DFT results

[GGA-PBEsol] Pt2Si3 (space group P63/mmc), (0001) surface, 12.0 Å film: surface energy γ = 1.3 J m⁻²
[PBE+D3(BJ)] Bi2Te2S (space group R3m), sheet, 3 layers (remark: doubtful): CBM depth below vacuum = 4.1 eV
[GGA-PBEsol] AgInSe2 (space group P4/nmm, No. 129), (100) surface, 5.9 Å thick film: workfunction = 4.8 eV
[PET-MAD-S 1.6 (machine-learned potential)] Ti2NbAl3 (space group P-3m1), (10-10) surface, 11.7 Å film: surface energy γ = 2.1 J m⁻²
[revPBE+D3(BJ)] SnSSe (space group P3m1), neutral S vacancy (site 2 of 2), 24-atom cell: computed widest gap in the density of states around EF = 0.519 eV, computed energy gap between occupied and unoccupied states = 0.519 eV [experiment: SnSSe (alloy, P-3m1): band gap = 1.59 eV (nanostructure, diffuse reflectance)]
[PBE+D4] InAg3 (space group I4/mmm, No. 139), (100) surface, 8.4 Å thick film (remark: doubtful: it includes the strain energy of another functional's geometry): surface energy γ = 1.2 J m⁻²
[EAM (force field)] FeCoNiPt (space group Imm2): shear modulus (VRH average) = 49.80 GPa, aggregate Young's modulus Y (VRH) = 136.7 GPa, highest Gamma-point phonon wavenumber of the calculated cell = 290.3 cm-1
[r²SCAN] ordered TiMo0.5W0.5CN (space group Pm, No. 6) (remark: doubtful: it includes the strain energy of another functional's geometry): mixing enthalpy with respect to P3m1 TiWCN and P3m1 TiMoCN = -0.591 meV atom⁻¹
[GGA-PBEsol] Sr2CuO3 (space group Immm), Y substituting for Sr, 10% Y: lattice parameter along the a axis = 3.439 Å, unit cell dimension b = 3.902 Å, unit-cell parameter c = 12.52 Å, doped-site bond distance d_avg, averaged over the 7 nearest neighbours = 2.394 Å, relative variation of the volume per atom = -1.380 %
[r²SCAN] SiGe4C7 (space group Cm, No. 8): volume per atom = 12 A^3/atom
[HSE06@PBE] ordered GaAs0.5P0.5 (space group Cm, No. 8), (010) surface, 17.6 Å thick film: computed direct gap Eg,dir = 2.067 eV [experiment: GaAs0.5P0.5 (alloy, F-43m): smallest direct gap = 2.04 eV (polycrystal, 1e+17 carriers per cm³, 300 K, electroreflectance)]
[r²SCAN] CsKBr2 (space group P4/mmm) (remark: doubtful: it includes the strain energy of another functional's geometry): mixing enthalpy with respect to Pm-3m KBr and Pm-3m CsBr = 31.45 meV atom⁻¹
[rVV10] GeSi4C (space group P3m1, No. 156), point defect Si_C×, 24-atom supercell, referenced to the pure elements (remark: doubtful: it includes the strain energy of another functional's geometry): ΔEf = -1.0 eV
[GGA-PBE] Cd2ZnSeTe2 (space group P3m1), (11-20) surface, 8.8 Å film (remark: doubtful: it includes the strain energy of another functional's geometry): surface energy γ = 0.2 J m⁻²
[GGA-PBEsol] CaZnF4 (space group C2/c, No. 15), point defect V_Zn×, calculated in a cell of 24 atoms: M_tot per cell = 2 μB, max. atomic spin moment ms = 0.184 μB
[GGA-PBEsol] HfZrTiN3 (space group P3m1), (11-20) surface, 7.8 Å film: surface energy γ = 2.9 J m⁻²